Computed values

Task: estimate the vdW-DF-cx result for TiSn2NbSe8 [P3m1] (-3% biaxial strain in the (0001) plane, other dimensions held).
Answer: computed band gap Eg 0.00 eV

Task: estimate the r²SCAN+D4 result for C18H10Cl2O2S2 [P-1, #2] (external pressure of 2 GPa).
Answer: computed band gap Eg 1.32 eV
Experiment gives C18H10Cl2O2S2 (P-1) at ambient pressure an optical gap of 2.08 eV (295 K, optical spectroscopy).

Task: estimate the HSE06+D3(BJ) result for C4H6S4 [P21/c].
Answer: formation energy from the elements -0.03 eV per atom

Task: estimate the optB88-vdW result for PbGe2SSe2 [P3m1, #156].
Answer: formation energy from the elements -0.43 eV per atom

Q: What does r2SCAN give for copper(I) dicyanamide [Pnma, #62] (external pressure of 4 GPa) (remark: doubtful)?
A: The mh* (harmonic average over directions) is 2.326 m₀.

Q: What does r2SCAN give for La4Ti3O12 [R-3] (-3% biaxial strain in the (11-20) plane)?
A: The mh* (harmonic average over directions) is 1.150 m₀, the strain-induced change in total energy is 23.32 meV atom⁻¹ and the mean biaxial stress (tension positive) is -10.31 GPa.

Task: estimate the HSE06 result for Zn3Hg3SSe5 [P3m1, #156].
Answer: computed min. direct gap 0.611 eV

Q: What does r2SCAN give for TlAuPd2 [P42/mmc, #131] (remark: doubtful)?
A: The ΔE relative to the Fm-3m configuration is 29.76 meV atom⁻¹.

Task: estimate the r2SCAN result for BaSb [P-62m].
Answer: lattice parameter a 9.323 Å, unit cell dimension c 6.972 Å, mass per unit volume 4.919 g/cm³, average nearest-neighbor distance 3.234 Å and shortest distance between barium and a neighbouring atom 3.525 Å

Task: estimate the HSEsol result for YSb2 [P4/nmm, #129] (using the USb2 cell parameters).
Answer: D(E) averaged from about 0.4 eV below to about 0.4 eV above EF 0.547 states/eV per atom

Q: What does HSE06 give for Al7AsSb6 [I-4m2, #119]?
A: The electron effective mass m* is 0.25 m₀.

Task: estimate the HSE06+D3(BJ) result for C56H62Si2 [P-1, #2].
Answer: computed min. direct gap 1.869 eV

Q: What does PBEsol give for Zn5SeTe4 [Cm] (+1% uniaxial strain along [001])?
A: The electron effective mass m* is 0.08 m₀.

Q: What does CHGNet 0.3.0 (machine-learned potential) give for C40 TaSi2 [P6422] (-0.75% biaxial strain in the (0001) plane)?
A: The atomic volume is 14.5 Å3/atom.
When unstrained TaSi2 (P6422) is measured, the volume is 14.47 Å³/atom (diffraction).

Q: What does PBEsol give for Zn3Pt5 [Cmmm, #65]?
A: The computed band gap Eg is 0.00 eV.

Q: What does r2SCAN give for Ni9Mn2Hf [I4/mmm, #139] (I4/mmm configuration, 67% heteroatomic pairs)?
A: The atomic volume is 11.7 Å3/atom.

Task: estimate the vdW-DF2 result for copper niobium selenide [I-42m, #121].
Answer: computed band gap Eg 0.23 eV
In experiments on Cu3NbSe4 (P-43m), the band gap is 2.13 eV (optical).

Task: estimate the LDA result for palmierite-type strontium orthovanadate (+3% biaxial strain parallel to (0001)).
Answer: electron effective mass m* 1.81 m₀

Q: What does PBEsol give for YVNi2Sn2 [R3m]?
A: The electron effective mass m* is 0.70 m₀.

Task: estimate the PBEsol result for Ga2Mo2C [P63/mmc, #194].
Answer: D(E) averaged from about 0.2 eV below to about 0.2 eV above EF 0.398 states/eV per atom

Task: estimate the HSE06 result for AuRbCs4O2Se [P4/mmm, #123].
Answer: computed min. direct gap 2.337 eV

Q: What does PET-OMat-S (machine-learned potential) give for Co2TaSi2 [I4/mmm]?
A: The bulk modulus K is 206 GPa.

Task: estimate the TM result for CdAl2O4 [P-42m] (remark: doubtful).
Answer: mh* (harmonic average over directions) 3.654 m₀

Task: estimate the PBEsol result for SnCaRb2Te4 [I-42m, #121].
Answer: mass per unit volume 4.769 g/cm³, average nearest-neighbor distance 3.033 Å, lattice parameter a 8.729 Å, unit cell dimension c 7.677 Å and average nearest-neighbor distance at the 4-coordinate Ca site 3.085 Å

Q: What does r²SCAN+D3(BJ) give for C2H7N3O2 [P-1] (+1.2% biaxial strain in the (010) plane) (remark: doubtful)?
A: The mh* (harmonic average over directions) is 3.563 m₀.

Q: What does r2SCAN give for TaVS4 [P2/c, #13]?
A: The atomic volume is 18.3 Å3/atom.

Task: estimate the GAM result for BiPd5Mn [P4/mmm, #123] (parallel magnetic moments).
Answer: computed band gap Eg 0.00 eV

Q: What does HSE06 give for CrMgRbCsH6 [P3m1, #156] (magnetic moments reversed on every other (0001) plane)?
A: The computed band gap Eg is 2.07 eV.

Q: What does sX-LDA give for Ga2CuPS2 [I-4m2, #119]?
A: The computed band gap Eg is 1.53 eV.

Task: estimate the r2SCAN result for Cu2YO4 [I41/a, #88] ((001) plane strained biaxially by +3%, remaining dimensions unchanged).
Answer: net spin moment 0.14 Bohr magnetons per atom

Task: estimate the r2SCAN result for zinc blende beryllium telluride (uniaxial strain ε = +1.2% along [110]).
Answer: atomic volume 22.8 Å3/atom

Q: What does r2SCAN give for SnSiO4 [P312, #149] (P312 configuration, 88% heteroatomic pairs)?
A: The electron effective mass m* is 0.67 m₀.